DFT results

MoReSe₄ (P-6m2) | PW91 (remark: doubtful: it includes the strain energy of another functional's geometry) | ΔHf: -0.33 eV per atom
NiSb₃ (Im-3), (110)-plane biaxial strain: -1.5%, cell clamped out of plane | DFT-PBE | calculated electronic band gap: 0.00 eV
TlSe-type GaInTe₂ | rev-vdW-DF2 | V/N: 29.9 Å^3/atom
AuCu3-type LaPb₃ | DFT-PBE | V/N: 30.8 Å^3/atom; vs observed: volume = 29.52 Å³/atom (diffraction)